Sc₆FeGe₂ (space group P6̄2m, no. 189) by DFT (r2SCAN) => calculated band-gap energy 0.00 eV
perovskite calcium stannate by GW (G0W0@r2SCAN) => calculated band-gap energy 4.78 eV; vs lab value: band gap 4.4 eV (powder, diffuse reflectance)
La₄BiAs₂P (space group P2/m, no. 10) by hybrid DFT (HSE06) => calculated band-gap energy 0.00 eV
Cs₂RbK₂ReO₆ (space group C2/m, no. 12) by hybrid DFT (HSE06) => calculated band-gap energy 3.59 eV